Task: estimate the LDA result for a substitutional As impurity at the Se site (AsSe) (5-fold site) in K2Se3 [Cc, No. 9] (on 1 of 18 sublattice sites).
Answer: total spin magnetic moment of the cell 0.999 μ_B and maximum atom-resolved spin moment 0.456 μ_B

Q: What does PBEsol give for a neutral O interstitial (O_{i}) in C15 CaAl2 [Fd-3m, No. 227] (24-atom simulation cell, Al-rich chemical potentials)?
A: The formation energy is -3.89 eV.

Q: What does PBE give for a B1 YN(001) slab (slab thickness = 14.7 Å)?
A: The surface energy per unit area is 0.99 J/m2.

Q: What does PW91 give for CoAl7 [C2/m, No. 12]?
A: The N(E) within ~0.2 eV of EF is 0.459 states/eV per atom.

Task: estimate the rVV10 result for a neutral Mo vacancy (site 4 of 4) in Mo2S2SeTe [P3m1] (36-atom cell, from the pure elements).
Answer: formation energy 4.81 eV

Task: estimate the PBE+D3(BJ) result for an ultrathin sheet of BiSb3SeTe5 [Cm, No. 8] (number of layers: 1).
Answer: cleavage energy Ecl 0.45 J/m2

Q: What does PBE give for an Ir2AlSi2(10-10) slab [P-3m1, No. 164] (slab thickness = 7.1 Å)?
A: The N(E) within ~0.2 eV of EF is 0.347 states/eV per atom.

Q: What does PBEsol give for YScAl3N5 [Cm]?
A: The average nearest-neighbor distance around Sc (CN = 6) is 2.227 Å and the average nearest-neighbor distance around Al (CN = 6) is 2.147 Å.

Q: What does PBE give for a wurtzite AlP(10-10) slab [P63mc, No. 186] (slab thickness = 13.5 Å)?
A: The ⟨dNN⟩ is 2.348 Å, the vertical distance between the film's topmost and bottommost nuclei is 11.64 Å and the minimum distance between any two atoms is 2.265 Å.

In experiments on YVO4 (I41/amd), the band gap is 3.8 eV (zircon, single crystal, optical absorption and reflectance).
Q: What does PBEsol give for YVO4 [I41/amd, No. 141]?
A: The theoretical minimum direct band gap is 2.881 eV.

Q: What does WC give for a Heusler LiPd2Ge(110) slab [Fm-3m, No. 225] (slab thickness = 4.2 Å) (remark: doubtful: it includes the strain energy of another functional's geometry)?
A: The surface energy per unit area is 0.94 J/m2.

Task: estimate the GW (G₀W₀@PBE) result for InAlSb2 [P-4m2, No. 115].
Answer: theoretical energy band gap 1.07 eV

As measured, the (110) surface of NdB6 (Pm-3m) has a work function of 3.16 eV (single crystal, (110) face, 295 K, photoemission).
Q: What does r2SCAN give for a NdB6(110) slab [Pm-3m, No. 221] (slab thickness = 8.7 Å)?
A: The WF is 5.11 eV.

As measured, Co (cubic close-packed (fcc), nanocrystalline, Fm-3m) has an ordered moment of 1.8 μB (film, 21.6 nm, for Co, 300 K, SQUID magnetometry).
Task: estimate the PBE result for β-Co.
Answer: N(E) within ~0.4 eV of EF 1.121 states/eV per atom, spin polarization near EF -58.78 % and maximum atom-resolved spin moment 1.602 μ_B

Task: estimate the PBE result for Al2AsSb [R3m, No. 160].
Answer: unit-cell parameter a 4.230 Å and unit cell dimension c 20.77 Å

Q: What does PBE give for TiPI [P3m1]?
A: The theoretical energy band gap is 0.68 eV.

Task: estimate the vdW-DF-cx result for the (001) surface of Ni3Sn2Sb2 [C2/m] (15.3 Å film).
Answer: N(E) within ~0.2 eV of EF 0.511 states/eV per atom

Q: What does PBE give for a TiNbGe2Si2(100) slab [C2, No. 5] (slab thickness = 6.4 Å)?
A: The N(E) within ~0.2 eV of EF is 0.561 states/eV per atom.

Q: What does PET-MAD-S 1.6 (machine-learned potential) give for a neutral missing Pd atom (VPd) in pyrite PdSe2 (24-atom simulation cell, Pd-rich chemical potentials)?
A: The formation energy is 0.64 eV.

When Ni (Fm-3m) is measured, the volume is 10.94 Å³/atom (293 K, diffraction).
Task: estimate the MEAM (force field) result for hcp Ni [P63/mmc, No. 194].
Answer: volume per atom 10.9 Å³ per atom

Task: estimate the PET-MAD-S 1.6 (machine-learned potential) result for HfTaNbC3 [Imm2, No. 44].
Answer: volume per atom 11.5 Å³ per atom

Q: What does r2SCAN give for a neutral missing Se atom (VSe) in spinel ZnCr2Se4 (28 atoms per supercell)?
A: The average outward breathing displacement of the defect's nearest neighbours is 0.253 Å and the maximum atomic displacement in the host lattice is 0.641 Å.

Task: estimate the PBEsol+D3(BJ) result for a PbSiC2(11-20) slab [R3m, No. 160] (slab thickness = 3.4 Å) (remark: doubtful: it includes the strain energy of another functional's geometry).
Answer: surface energy per unit area 1.46 J/m2

Task: estimate the r2SCAN result for a sheet of AlBN2.
Answer: IP 5.53 eV